Calculated properties

* monoclinic Ga<sub>2</sub>AlB<sub>2</sub>As<sub>5</sub> (space group Cm): r2SCAN meta-GGA lattice constant a 19.75 Å, lattice constant b 3.741 Å, lattice constant c 5.296 Å, density 4.956 g/cm³, mean distance to the nearest neighbour 2.216 Å, β of the conventional cell 105.5 °
* FeNi2HgN (space group P4/mmm): r2SCAN meta-GGA lattice constant a 3.922 Å, lattice constant c 3.794 Å, density 11.04 g/cm³, mean distance to the nearest neighbour 2.089 Å, mean distance from Hg to its 12 nearest neighbours 2.743 Å
* Pt2Pd3 (space group I4/mmm), +1% biaxial strain in the (110) plane: r2SCAN meta-GGA lattice constant a 2.762 Å, lattice constant c 19.79 Å, density 15.61 g/cm³, mean distance to the nearest neighbour 2.761 Å, shortest distance from Pd to its first shell of neighbours 2.760 Å, longest distance from Pd to its first shell of neighbours 2.801 Å
* Nb3Au2 (space group I4/mmm), +2.4% biaxial strain in the (001) plane: r2SCAN meta-GGA lattice constant a 3.483 Å, lattice constant c 14.96 Å, density 12.30 g/cm³, mean distance to the nearest neighbour 2.877 Å, shortest distance from Nb to its first shell of neighbours 2.874 Å, longest distance from Nb to its first shell of neighbours 3.483 Å; vs observed: unstrained Nb3Au2 (I4/mmm): a = 3.38, c = 15.18 Å (diffraction)
* GaAl2As2Sb (space group P3m1): r2SCAN meta-GGA lattice constant a 4.131 Å, lattice constant c 10.13 Å, density 4.385 g/cm³, mean distance to the nearest neighbour 2.491 Å
* B2PAs (space group I-42d), -1.5% uniaxial strain along [110]: r2SCAN meta-GGA lattice constant a 4.625 Å, lattice constant c 9.335 Å, density 4.242 g/cm³, mean distance to the nearest neighbour 1.979 Å, shortest distance from B to its first shell of neighbours 1.955 Å, longest distance from B to its first shell of neighbours 2.066 Å
* tetragonal YCuOSe (space group P4/nmm), under 10 GPa pressure: r2SCAN meta-GGA lattice constant a 3.789 Å, lattice constant c 8.320 Å, density 6.881 g/cm³, mean distance to the nearest neighbour 2.321 Å, shortest distance from O to its first shell of neighbours 2.201 Å, longest distance from O to its first shell of neighbours 2.201 Å; vs observed: YCuOSe (tetragonal layered LaCuOS-type, P4/nmm) at ambient pressure: a = 3.879, c = 8.731 Å (powder XRD)
* tetragonal MgAu<sub>2</sub>O<sub>4</sub> (space group I4<sub>1</sub>/a): r2SCAN meta-GGA lattice constant a 5.697 Å, lattice constant c 10.21 Å, density 9.663 g/cm³